formula; space group; method; volume [Å³/atom]; experimental value
monoclinic Hg4CdS5; C2, #5; r²SCAN; 26; -
trigonal LuAgTe2; P3m1, #156; r²SCAN+rVV10; 30; -
hexagonal CaIn2As2; P6_3/mmc, #194; r²SCAN+rVV10; 26; -
Co2O(PO4); C2/c; r²SCAN+rVV10; 11; -
monoclinic Fe(SO4)F; C2/c, #15; r²SCAN+U; 12; -
monoclinic ThTi2O6; C2/c, #15; r²SCAN; 12; volume 12.11 Å³/atom (diffraction)
monoclinic NdP5; P2_1/m, #11; r²SCAN; 22; -
ScMoN3; Pnma; r²SCAN; 11; -
orthorhombic CaHfO3; Pnma; GGA-PBE; 13; -
orthorhombic SrSO4; Cmcm, #63; HSE; 15; SrSO4 (Pnma): volume 12.83 Å³/atom (diffraction)
CsPtTl; P63/mmc; GGA-PBE; 37; -
NaCrH4; P-421m; r²SCAN; 10; -
cubic Ca2PdAg; Fm-3m, #225; GGA-PBE; 24; -
rhombohedral HoAl3; R-3m, #166; GGA-PBE; 19; volume 18.98 Å³/atom (diffraction)
orthorhombic CsKTeI4; Pmmm, #47; r²SCAN; 50; -
L12 Pt3In; Pm-3m, #221; GGA-PBE; 17; volume 15.86 Å³/atom (diffraction)